{"compound": "D8m W5Si3", "method": "GGA-PBEsol", "remark": "not checked against measurements", "electron-phonon coupling parameter": 0.593, "transport electron-phonon coupling constant λtr along a": 0.568, "transport electron-phonon coupling constant λtr along c": 0.605, "ωln (log-averaged phonon frequency) [meV]": 16.2}
{"compound": "ZrNi2Al5", "space_group": "I4/mmm", "method": "GGA-PBEsol", "remark": "not checked against measurements", "electron-phonon coupling parameter": 0.200, "transport electron-phonon coupling constant λtr along a": 0.233, "transport electron-phonon coupling constant λtr along c": 0.191, "ωln (log-averaged phonon frequency) [meV]": 22.8}
{"compound": "B2 RhAl", "space_group": "Pm-3m", "method": "r2SCAN meta-GGA", "remark": "not checked against measurements", "electron-phonon coupling parameter": 0.116, "transport EPC constant λtr": 0.101, "ωln (log-averaged phonon frequency) [meV]": 21.2}
{"compound": "LaPd2Si2", "space_group": "I4/mmm", "method": "r2SCAN meta-GGA", "remark": "not checked against measurements", "electron-phonon coupling parameter": 0.409, "transport electron-phonon coupling constant λtr along a": 0.500, "transport electron-phonon coupling constant λtr along c": 0.384, "ωln (log-averaged phonon frequency) [meV]": 15.1}
{"compound": "V2GaC", "space_group": "P63/mmc", "method": "GGA-PBEsol", "remark": "not checked against measurements", "electron-phonon coupling parameter": 0.271, "transport electron-phonon coupling constant λtr along a": 0.305, "transport electron-phonon coupling constant λtr along c": 0.285, "ωln (log-averaged phonon frequency) [meV]": 31.6}
{"compound": "V2B3", "space_group": "Cmcm", "method": "GGA-PBEsol", "remark": "not checked against measurements", "electron-phonon coupling parameter": 0.268, "transport electron-phonon coupling constant λtr along a": 0.275, "electron–phonon transport coupling parameter λtr for current along b": 0.279, "transport electron-phonon coupling constant λtr along c": 0.282, "ωln (log-averaged phonon frequency) [meV]": 42.9}
{"compound": "ε-NiIn", "space_group": "P6/mmm", "method": "RPBE", "remark": "not checked against measurements", "electron-phonon coupling parameter": 0.204, "transport electron-phonon coupling constant λtr along a": 0.218, "transport electron-phonon coupling constant λtr along c": 0.207, "ωln (log-averaged phonon frequency) [meV]": 13.8}
{"compound": "TiRh3", "space_group": "Pm-3m", "method": "r²SCAN with spin–orbit coupling", "remark": "not checked against measurements", "electron-phonon coupling parameter": 0.424, "transport EPC constant λtr": 0.435, "ωln (log-averaged phonon frequency) [meV]": 20.5}
{"compound": "NiAs-type NiBi", "method": "r²SCAN with spin–orbit coupling", "remark": "not checked against measurements", "electron-phonon coupling parameter": 0.384, "transport electron-phonon coupling constant λtr along a": 0.380, "transport electron-phonon coupling constant λtr along c": 0.411, "ωln (log-averaged phonon frequency) [meV]": 11.5}
{"compound": "CaPd2P2", "space_group": "I4/mmm", "method": "r²SCAN with spin–orbit coupling", "remark": "not checked against measurements", "electron-phonon coupling parameter": 0.478, "transport electron-phonon coupling constant λtr along a": 0.608, "transport electron-phonon coupling constant λtr along c": 0.409, "ωln (log-averaged phonon frequency) [meV]": 14.6, "experiment": "electron–phonon coupling constant = 0.46 (single crystal, by McMillan's formula)"}
{"compound": "Li2AgSn", "space_group": "F-43m", "method": "RPBE", "remark": "not checked against measurements", "electron-phonon coupling parameter": 0.390, "transport EPC constant λtr": 0.374, "ωln (log-averaged phonon frequency) [meV]": 11.5}
{"compound": "CrB-type ScSi", "method": "GGA-PBEsol", "remark": "not checked against measurements", "electron-phonon coupling parameter": 0.223, "transport electron-phonon coupling constant λtr along a": 0.243, "electron–phonon transport coupling parameter λtr for current along b": 0.229, "transport electron-phonon coupling constant λtr along c": 0.264, "ωln (log-averaged phonon frequency) [meV]": 27.9}
{"compound": "D0a Cu3Al", "system": "with the a axis shorter than b", "method": "r2SCAN meta-GGA", "remark": "not checked against measurements", "electron-phonon coupling parameter": 0.278, "transport electron-phonon coupling constant λtr along a": 0.259, "electron–phonon transport coupling parameter λtr for current along b": 0.276, "transport electron-phonon coupling constant λtr along c": 0.290, "ωln (log-averaged phonon frequency) [meV]": 17.7}
{"compound": "CrB-type VB", "space_group": "Cmcm", "method": "GGA-PBEsol", "remark": "not checked against measurements", "electron-phonon coupling parameter": 0.184, "transport electron-phonon coupling constant λtr along a": 0.180, "electron–phonon transport coupling parameter λtr for current along b": 0.188, "transport electron-phonon coupling constant λtr along c": 0.184, "ωln (log-averaged phonon frequency) [meV]": 43.1}
{"compound": "CaCu5-type SrCu5", "space_group": "P6/mmm", "method": "RPBE", "remark": "not checked against measurements", "electron-phonon coupling parameter": 0.268, "transport electron-phonon coupling constant λtr along a": 0.252, "transport electron-phonon coupling constant λtr along c": 0.272, "ωln (log-averaged phonon frequency) [meV]": 12.6}
{"compound": "θ-CuGa2", "method": "GGA-PBEsol", "remark": "not checked against measurements", "electron-phonon coupling parameter": 0.367, "transport electron-phonon coupling constant λtr along a": 0.397, "transport electron-phonon coupling constant λtr along c": 0.338, "ωln (log-averaged phonon frequency) [meV]": 13.5}
{"compound": "MgAu2Ga", "space_group": "P6_3/mmc", "method": "RPBE", "remark": "not checked against measurements", "electron-phonon coupling parameter": 0.371, "transport electron-phonon coupling constant λtr along a": 0.366, "transport electron-phonon coupling constant λtr along c": 0.365, "ωln (log-averaged phonon frequency) [meV]": 8.90}
{"compound": "Ta2N", "space_group": "P-3m1", "method": "r2SCAN meta-GGA", "remark": "not checked against measurements", "electron-phonon coupling parameter": 0.615, "transport electron-phonon coupling constant λtr along a": 0.705, "transport electron-phonon coupling constant λtr along c": 0.660, "ωln (log-averaged phonon frequency) [meV]": 19.4}
{"compound": "SrAg5", "space_group": "P6/mmm", "method": "GGA-PBEsol", "remark": "not checked against measurements", "electron-phonon coupling parameter": 0.237, "transport electron-phonon coupling constant λtr along a": 0.223, "transport electron-phonon coupling constant λtr along c": 0.242, "ωln (log-averaged phonon frequency) [meV]": 8.94}
{"compound": "fcc Ir", "method": "r2SCAN meta-GGA", "remark": "not checked against measurements", "electron-phonon coupling parameter": 0.431, "transport EPC constant λtr": 0.489, "ωln (log-averaged phonon frequency) [meV]": 17.9, "experiment": "electron–phonon coupling constant = 0.34 (by McMillan's formula, inverted McMillan formula from Tc and the Debye temperature)"}
{"compound": "D8m Mo5Si3", "method": "RPBE", "remark": "not checked against measurements", "electron-phonon coupling parameter": 0.489, "transport electron-phonon coupling constant λtr along a": 0.465, "transport electron-phonon coupling constant λtr along c": 0.486, "ωln (log-averaged phonon frequency) [meV]": 21.1}
{"compound": "Au2TiAl", "space_group": "Fm-3m", "method": "RPBE", "remark": "not checked against measurements; the phonons aren't converged; the lattice has imaginary phonons at 295 K in one or more functionals", "electron-phonon coupling parameter": 0.739, "transport EPC constant λtr": 0.887, "ωln (log-averaged phonon frequency) [meV]": 5.90}
{"compound": "L12 ScIr3", "space_group": "Pm-3m", "method": "r²SCAN with spin–orbit coupling", "remark": "not checked against measurements", "electron-phonon coupling parameter": 0.792, "transport EPC constant λtr": 0.765, "ωln (log-averaged phonon frequency) [meV]": 14.3}
{"compound": "Ta", "space_group": "Im-3m", "method": "r²SCAN with spin–orbit coupling", "remark": "not checked against measurements", "electron-phonon coupling parameter": 1.00, "transport EPC constant λtr": 0.975, "ωln (log-averaged phonon frequency) [meV]": 12.2, "experiment": "electron–phonon coupling constant = 0.65"}